First-principles data

Zr2WMoS8 (space group P3m1), at 3 GPa by GFN1-xTB (tight binding) (remark: doubtful: it relaxed to a cell whose proportions differ from the given one's by over 8%) → volume 18.3 Å³/atom
TiO2 (space group P3121) by rigid-ion Morse (force field) → volume 19.2 Å³/atom [measured: TiO2 (P42/mnm): volume 10.39 Å³/atom (diffraction)]
rhombohedral Al2AsSb (space group #160) by PBEsol+D3(BJ) → volume 25.6 Å³/atom
rhombohedral ZnCdW2O6 (space group #155), -4.5% biaxial strain in the (0001) plane by PBEsol → volume 11.2 Å³/atom